We ran PET-OMAD-S (machine-learned potential) on tetragonal In$_2$SbP (space group P-4m2, tetragonal) and found that its Voigt–Reuss–Hill shear modulus is 23.45 GPa, its VRH-averaged elastic modulus E is 61.02 GPa, its elastic tensor component C$_{11}$ is 90.67 GPa, its elastic tensor component C$_{12}$ is 23.00 GPa, its elastic tensor component C$_{13}$ is 40.13 GPa and its elastic tensor component C$_{33}$ is 72.30 GPa.
We ran PBE on CaSrGe2O6 (space group P4/mmm) and found that its Voigt–Reuss–Hill shear modulus is 114.8 GPa, its VRH-averaged elastic modulus E is 278.3 GPa, its elastic tensor component C$_{11}$ is 283.9 GPa, its elastic tensor component C$_{12}$ is 101.7 GPa and its elastic tensor component C$_{13}$ is 98.15 GPa.
We ran MACE-MPA-0 (machine-learned potential) on rhombohedral Al$_2$InScO$_6$ (space group R3, rhombohedral) and found that its Voigt–Reuss–Hill shear modulus is 96.73 GPa, its VRH-averaged elastic modulus E is 243.9 GPa, its elastic tensor component C$_{11}$ is 356.3 GPa, its elastic tensor component C$_{12}$ is 151.9 GPa, its elastic tensor component C$_{13}$ is 86.01 GPa and its elastic tensor component C$_{33}$ is 228.2 GPa.
When diaspore (HAlO$_2$) is calculated with MACE-MPA-0+D3(BJ) (machine-learned potential), the Voigt–Reuss–Hill shear modulus is 113.8 GPa and the VRH-averaged elastic modulus E is 273.8 GPa. Experimentally, it has a shear modulus of 117.2 GPa (by Brillouin spectroscopy, on a single crystal).
We ran SevenNet-0 (machine-learned potential) on cubic Co$_7$Nb$_4$Ge$_6$ (space group Im-3m, cubic) and found that its Voigt–Reuss–Hill shear modulus is 60.53 GPa, its VRH-averaged elastic modulus E is 164.9 GPa, its elastic tensor component C$_{11}$ is 288.1 GPa, its elastic tensor component C$_{12}$ is 155.0 GPa, its elastic tensor component C$_{44}$ is 56.81 GPa and its isotropic Poisson ratio (VRH) is 0.362.
We ran PET-OMAD-S (machine-learned potential) on trigonal CdMgTe$_2$ (space group P3m1, trigonal) and found that its Voigt–Reuss–Hill shear modulus is 12.00 GPa, its VRH-averaged elastic modulus E is 32.52 GPa, its elastic tensor component C$_{11}$ is 54.51 GPa, its elastic tensor component C$_{12}$ is 31.82 GPa, its elastic tensor component C$_{13}$ is 25.41 GPa and its elastic tensor component C$_{33}$ is 61.71 GPa.
When Mo3Ti4N7 (space group C2/m) is calculated with PET-OMAD-S (machine-learned potential), the Voigt–Reuss–Hill shear modulus is 125.7 GPa, the VRH-averaged elastic modulus E is 328.0 GPa, the isotropic Poisson ratio (VRH) is 0.304, the v$_L$ (polycrystal) is 7.903 km s⁻¹, the isotropic aggregate V$_S$ is 4.192 km s⁻¹ and the Debye temperature (elastic) is 656.9 K.
When Ag3Cu3In2 (space group Pmm2) is calculated with PET-OMat-S (machine-learned potential), the Voigt–Reuss–Hill shear modulus is 32.04 GPa, the VRH-averaged elastic modulus E is 85.60 GPa, the isotropic Poisson ratio (VRH) is 0.336, the v$_L$ (polycrystal) is 3.744 km s⁻¹, the isotropic aggregate V$_S$ is 1.861 km s⁻¹ and the Debye temperature (elastic) is 243.3 K.
We ran PET-OMAD-S (machine-learned potential) on tetragonal Zn$_2$AsH (space group P4/mmm, tetragonal) and found that its Voigt–Reuss–Hill shear modulus is 29.76 GPa, its VRH-averaged elastic modulus E is 79.81 GPa, its elastic tensor component C$_{11}$ is 122.8 GPa, its elastic tensor component C$_{12}$ is 80.31 GPa, its elastic tensor component C$_{13}$ is 41.86 GPa and its elastic tensor component C$_{33}$ is 179.9 GPa.
When monoclinic Ga$_4$B$_3$P$_7$ (space group Cm, monoclinic) is calculated with PET-OMAD-S (machine-learned potential), the Voigt–Reuss–Hill shear modulus is 71.50 GPa, the VRH-averaged elastic modulus E is 175.0 GPa, the isotropic Poisson ratio (VRH) is 0.224, the theoretical Vickers hardness (H$_v$, empirical model) is 10.80 GPa, the v$_L$ (polycrystal) is 7.150 km s⁻¹ and the isotropic aggregate V$_S$ is 4.265 km s⁻¹.
We ran PET-OMat-S (machine-learned potential) on monoclinic NbV$_2$TiO$_8$ (space group Pm, monoclinic) (remark: doubtful: it relaxed to a cell whose proportions differ from the given one's by over 8%) and found that its Voigt–Reuss–Hill shear modulus is 25.17 GPa, its VRH-averaged elastic modulus E is 69.64 GPa, its isotropic Poisson ratio (VRH) is 0.383, its v$_L$ (polycrystal) is 6.815 km s⁻¹, its isotropic aggregate V$_S$ is 2.965 km s⁻¹ and its Debye temperature (elastic) is 381.0 K.
When In2GaAs3 (space group P3m1) is calculated with PBEsol, the Voigt–Reuss–Hill shear modulus is 29.79 GPa, the VRH-averaged elastic modulus E is 76.42 GPa, the elastic tensor component C$_{11}$ is 102.3 GPa, the elastic tensor component C$_{12}$ is 38.05 GPa, the elastic tensor component C$_{13}$ is 33.09 GPa and the elastic tensor component C$_{33}$ is 115.0 GPa.
When LaNiAl2 (space group Cmmm) is calculated with SevenNet-l3i5 (machine-learned potential), the Voigt–Reuss–Hill shear modulus is 32.18 GPa and the VRH-averaged elastic modulus E is 85.02 GPa.
When rhombohedral Al$_3$NiAg (space group R3m, rhombohedral) is calculated with EAM (force field), the Voigt–Reuss–Hill shear modulus is 33.79 GPa, the VRH-averaged elastic modulus E is 90.86 GPa, the elastic tensor component C$_{11}$ is 158.8 GPa, the elastic tensor component C$_{12}$ is 81.38 GPa, the elastic tensor component C$_{13}$ is 68.85 GPa and the elastic tensor component C$_{33}$ is 128.8 GPa.
When MgZr2N3Cl (space group P4/mmm) is calculated with PBEsol, the Voigt–Reuss–Hill shear modulus is 75.25 GPa, the VRH-averaged elastic modulus E is 196.1 GPa, the elastic tensor component C$_{11}$ is 373.7 GPa, the elastic tensor component C$_{12}$ is 86.64 GPa, the elastic tensor component C$_{13}$ is 54.86 GPa and the elastic tensor component C$_{33}$ is 353.6 GPa.
When AlB2-type YB$_2$ is calculated with PET-MAD-S 1.6 (machine-learned potential), the Voigt–Reuss–Hill shear modulus is 129.6 GPa, the VRH-averaged elastic modulus E is 296.1 GPa, the elastic tensor component C$_{11}$ is 316.8 GPa, the elastic tensor component C$_{12}$ is 43.96 GPa, the elastic tensor component C$_{13}$ is 53.47 GPa and the elastic tensor component C$_{33}$ is 305.2 GPa.
We ran MACE-MPA-0 (machine-learned potential) on cubic CdTe (space group F-43m, cubic) and found that its Voigt–Reuss–Hill shear modulus is 11.81 GPa, its VRH-averaged elastic modulus E is 31.65 GPa, its elastic tensor component C$_{11}$ is 41.64 GPa, its elastic tensor component C$_{12}$ is 28.63 GPa, its elastic tensor component C$_{44}$ is 17.59 GPa and its isotropic Poisson ratio (VRH) is 0.340. When it is measured, the shear modulus is 14 GPa (polycrystal, 298 K), the Young's modulus is 37 GPa (zincblende), the C11 is 53.3 GPa (zinc blende), the C12 is 38.4 GPa (zincblende, 77 K), the C44 is 20.44 GPa (single crystal, 293 K, ultrasonic) and the Poisson's ratio is 0.41 (zincblende).
We ran MACE-MPA-0 (machine-learned potential) on TaMo (space group Pm-3m) and found that its Voigt–Reuss–Hill shear modulus is 77.36 GPa, its VRH-averaged elastic modulus E is 211.9 GPa, its elastic tensor component C$_{11}$ is 467.6 GPa, its elastic tensor component C$_{12}$ is 172.9 GPa, its elastic tensor component C$_{44}$ is 48.74 GPa and its isotropic Poisson ratio (VRH) is 0.370.
When trigonal Mg$_5$Li$_3$ (space group P3m1, trigonal) is calculated with PET-OMat-S (machine-learned potential), the Voigt–Reuss–Hill shear modulus is 14.01 GPa, the VRH-averaged elastic modulus E is 35.50 GPa, the elastic tensor component C$_{11}$ is 47.63 GPa, the elastic tensor component C$_{12}$ is 22.91 GPa, the elastic tensor component C$_{13}$ is 9.71 GPa and the elastic tensor component C$_{33}$ is 49.38 GPa.
When L12 GaPt$_3$ is calculated with PET-MAD-S 1.6 (machine-learned potential), the Voigt–Reuss–Hill shear modulus is 67.67 GPa, the VRH-averaged elastic modulus E is 183.7 GPa, the elastic tensor component C$_{11}$ is 277.7 GPa, the elastic tensor component C$_{12}$ is 182.2 GPa, the elastic tensor component C$_{44}$ is 85.45 GPa and the isotropic Poisson ratio (VRH) is 0.357.
We ran MACE-MPA-0 (machine-learned potential) on Sn3Ge6Si (space group R3m) and found that its Voigt–Reuss–Hill shear modulus is 24.98 GPa, its VRH-averaged elastic modulus E is 65.85 GPa, its elastic tensor component C$_{11}$ is 97.03 GPa, its elastic tensor component C$_{12}$ is 43.27 GPa, its elastic tensor component C$_{13}$ is 39.45 GPa and its elastic tensor component C$_{33}$ is 103.8 GPa.
We ran PBEsol on hexagonal SiSb (space group P6$_3$/mmc, hexagonal) and found that its Voigt–Reuss–Hill shear modulus is 25.10 GPa, its VRH-averaged elastic modulus E is 66.31 GPa, its ΔE (vs. P-6m2 phase) is -246.6 meV per atom and its isotropic Poisson ratio (VRH) is 0.321.
When monoclinic SnGeSe$_2$ (space group Pm, monoclinic) is calculated with LDA (remark: doubtful), the Voigt–Reuss–Hill shear modulus is 26.33 GPa, the VRH-averaged elastic modulus E is 67.17 GPa, the isotropic Poisson ratio (VRH) is 0.276, the v$_L$ (polycrystal) is 3.748 km s⁻¹, the isotropic aggregate V$_S$ is 2.086 km s⁻¹ and the Debye temperature (elastic) is 239.9 K.
When monoclinic RbCs$_5$Br$_6$ (space group P2/m, monoclinic) is calculated with PBE, the Voigt–Reuss–Hill shear modulus is 6.64 GPa and the VRH-averaged elastic modulus E is 16.92 GPa.